How well do first-principles methods describe MnPt5As (P4/mmm)?

### Net moment
| source | value | notes |
|---|---|---|
| DFT-HSE06 | 0.696 μB/atom | calculated |
| DFT-r2SCAN | 0.676 μB/atom | calculated |
| DFT-PBEsol | 0.643 μB/atom | calculated |
| DFT (LDA) | 0.63 μB/atom | calculated |
| BEEF-vdW | 0.652 μB/atom | calculated |
| experiment | 0.5059 μB | saturation moment per atom, tetragonal MgPt5As-type, powder, 1.8 K, field-dependent magnetisation |

### Lattice constant a
| source | value | notes |
|---|---|---|
| DFT-PBEsol | 3.922 Å | calculated |
| experiment | 3.931 Å | tetragonal MgPt5As-type, 300 K, single crystal X-ray diffraction |
| experiment | 3.903 Å | anti-CeCoIn5-type tetragonal, XRD |

### Lattice constant c
| source | value | notes |
|---|---|---|
| DFT-PBEsol | 7.044 Å | calculated |
| experiment | 7.092 Å | tetragonal MgPt5As-type, 300 K, single crystal X-ray diffraction |
| experiment | 7.091 Å | anti-CeCoIn5-type tetragonal, XRD |